Formula & Symmetry & System & Theory & Remark & top zone-centre optical mode [cm^-1] & measured \\
\hline
Ca4Al2TaNbO12 & I4/mmm & - & MACE-MPA-0 (machine-learned potential) & without LO-TO splitting & 994 & - \\
Ge9Si & I-4m2 & applied [001]–[100] shear of +3.6% & DFT-PBEsol & without LO-TO splitting & 391 & - \\
bismuth(III) sulfide & - & ultrathin sheet, ε_biax = -1% in plane & DFT-PBEsol & without LO-TO splitting & 290 & - \\
silver hydrogen fluoride & R-3m & pressurized to 12 GPa & DFT-PBEsol & doubtful; without LO-TO splitting & 2100 & - \\
magnesium dichloride & Pnnm & - & DFT-PBEsol & without LO-TO splitting & 317 & - \\
ScGaO3 & Pm-3m & - & SevenNet-0 (machine-learned potential) & without LO-TO splitting & 557 & - \\
PbLi2Sn & Fm-3m & - & DFT-PBE & without LO-TO splitting & 256 & - \\
Sn5GeC4 & Imm2 & - & PET-MAD-S 1.6 (machine-learned potential) & without LO-TO splitting & 613 & - \\
In2AlBi3 & P3m1 & - & MACE-MPA-0 (machine-learned potential) & without LO-TO splitting & 230 & - \\
RuNiAl2 & P4/mmm & - & DFT (r2SCAN) & without LO-TO splitting & 392 & - \\
Cu2AuAl & Fm-3m & pressurized to 5 GPa & DFT-PBEsol & without LO-TO splitting & 258 & - \\
Zr3Sn & Fm-3m & with the lattice vectors of Ti3Sn & DFT-PBE & without LO-TO splitting & 236 & - \\
Cs2NaInCl6 & Fm-3m & -0.8% biaxial strain in the (001) plane & DFT-PBEsol & without LO-TO splitting & 289 & unstrained Cs2NaInCl6 (Fm-3m): highest zone-centre phonon = 292 cm⁻¹ (powder, Raman spectroscopy) \\
CaSe2 & I4/mmm & +3% uniaxial strain along [001], other dimensions held & PBEsol+D3 & without LO-TO splitting & 226 & - \\
sodium niobium oxide & Amm2 & - & DFT-PBEsol & without LO-TO splitting & 627 & - \\
SrAu5 & P6/mmm & uniaxial strain ∥ [0001]: -0.75% & DFT (LDA) & without LO-TO splitting & 207 & - \\